Computed values

hybrid DFT (HSE06) run on MoPt₂ (space group P6/mmm) finished: theoretical energy gap = 0.00 eV
r2SCAN+rVV10 run on Fe₂Ni₉Pt (space group P4/mmm) finished: net spin moment = 1.06 μB/atom
hybrid DFT (HSE06) run on CuIrLa (space group Imma) finished: lowest zone-centre optic mode frequency (negative when imaginary) = 65.40 1/cm
hybrid DFT (HSE06) run on GaPdSc (space group P6₃/mmc) finished: N(E) within ~0.2 eV of EF = 0.296 states/eV per atom
revTPSS run on Ag₃As₂Na₃ (space group R3̄m), +3.6% strain applied along the [11̄00] axis finished: theoretical energy gap = 0.34 eV
PET-OMat-S (machine-learned potential) run on Ta3TiMn8W4 (space group Pm-3m) finished: mean atomic volume = 13.7 A^3/atom
OFR2 run on SrLaVO4 (space group Cmmm) finished: theoretical energy gap = 0.00 eV
DFT (r2SCAN) run on PdPtSi₂ (space group P4mm) finished: N(E) within ~0.2 eV of EF = 0.178 states/eV per atom, average Fermi velocity = 7.733 10⁵ m/s
SevenNet-0 (machine-learned potential) run on ordered Zr₀.₈Ti₀.₂Se (space group C2/m) finished: lowest zone-centre optic mode frequency (negative when imaginary) = 45.28 1/cm
PET-OMAD-S (machine-learned potential) run on K2TaNbO6 (space group Cm), -1% uniaxial strain along [001] (remark: doubtful) finished: energy difference ΔE with respect to the unstrained lattice = 1.220 meV atom⁻¹, uniaxial normal stress (compression negative) = -3.289 GPa
DFT-PBEsol run on Cu₅FeV₂ (space group P4̄m2) finished: E_form = 0.15 eV atom⁻¹
DFT (r2SCAN) run on W2MoCo3 (space group Pmm2), -2.4% biaxial strain in the (010) plane finished: unit-cell parameter a = 2.607 angstrom, cell parameter along the b axis = 3.662 angstrom, c-axis length = 8.041 angstrom, mass density = 13.85 g/cc, nearest-neighbor distance averaged over all atoms = 2.513 angstrom, shortest bond length from Mo to its first coordination sphere = 2.598 angstrom
DFT (r2SCAN) run on nickel metaborate (space group C2/c), parallel (FM) spin order finished: net spin moment = 0.29 μB/atom
SevenNet-0 (machine-learned potential) run on Mn₇Ni (space group Pmmm), +4.5% (001) biaxial strain finished: energy difference ΔE with respect to the unstrained lattice = 11.00 meV atom⁻¹, average in-plane stress (tensile positive) = 3.150 GPa
r2SCAN+D3(BJ) run on SnSSe (space group Pmn21) finished: mean atomic volume = 24.7 A^3/atom
DFT (r2SCAN) run on GeHfN₈Si₄ (space group Pm) (remark: doubtful) finished: conduction-band effective mass = 0.81 mₑ
DFT (LDA) run on Cs2KVBr6 (space group Fm-3m), spins alternating (001) planes finished: largest local magnetic moment (spin contribution) = 1.906 Bohr magnetons
r2SCAN0 run on HfMgO₄Zn (space group Cm) finished: theoretical smallest direct gap = 5.944 eV, median energy of optical transitions = 12.48 eV
TM run on Al₃Ir₂Ru₄Ti₃ (space group P3̄m1) (remark: doubtful: it includes the strain energy of another functional's geometry) finished: E_form = -0.90 eV atom⁻¹
DFT (r2SCAN) run on Co₅MoTiW (space group Amm2) (remark: doubtful) finished: mean atomic volume = 12.4 A^3/atom
evGW0@r2SCAN run on Se₄TeZr (space group C2/m), under biaxial strain of +3% in the (100) plane, other dimensions fixed finished: theoretical energy gap = 1.04 eV
v2-sregTM run on Fe₂Sn₂Y (space group I4/mmm), at the lattice parameters of YPd₂Sn₂ finished: N(E) within ~0.2 eV of EF = 0.861 states/eV per atom, spin polarization near the Fermi level = -56.54 %, largest local magnetic moment (spin contribution) = 2.631 Bohr magnetons
hybrid DFT (HSE06) run on Cs₆OS₂ (space group P3̄m1), P = 0.5 GPa finished: unit-cell parameter a = 7.970 angstrom, c-axis length = 5.923 angstrom, mass density = 4.472 g/cc, nearest-neighbor distance averaged over all atoms = 2.979 angstrom, average S-site bond length (12 nearest neighbors) = 3.826 angstrom
r2SCAN+D3(BJ) run on Mo₃S₂Se₄ (space group Cm), +1.5% (001) biaxial strain finished: longest Se bond length in the first coordination shell = 2.535 angstrom, out-of-plane strain ε⊥ for the (001) orientation = -0.466 %
DFT-PBEsol run on Au₉CrSc₂ (space group P4/mmm) finished: E_form = -0.30 eV atom⁻¹
DFT-PBEsol run on Br₂CuH₄O₄Pb₂ (space group P4mm) finished: reflectivity at 589 nm = 16.88 %, real refractive index (589 nm) = 2.394, extinction coefficient at 589 nm = 0.042, real refractive index (193 nm) = 1.814, extinction coefficient at 193 nm = 1.623
DFT (r2SCAN) run on triclinic magnesium pyrovanadate, under biaxial strain of +3% in the (001) plane, other dimensions fixed finished: energy difference ΔE with respect to the unstrained lattice = 14.14 meV atom⁻¹, average in-plane stress (tensile positive) = 5.660 GPa
DFT-PBEsol run on F₆MnZn (space group P312) finished: mean atomic volume = 11.2 A^3/atom
PET-OMat-S+D3(BJ) (machine-learned potential) run on C₁₂H₈AuN₅O₃ (space group C2), +1.5% (001) biaxial strain finished: mean atomic volume = 11.4 A^3/atom
PET-OMat-S (machine-learned potential) run on CePt (space group Cmcm) finished: mean atomic volume = 23.6 A^3/atom; vs experiment: volume 23.78 Å³/atom (diffraction)
DFT-PBEsol run on CoFeO₄ (space group Imm2) finished: E_form = -1.19 eV atom⁻¹
DFT-PBEsol run on Ca5O4Se (space group C2/m) (remark: doubtful) finished: hole effective mass (harmonic mean over directions) = 0.542 mₑ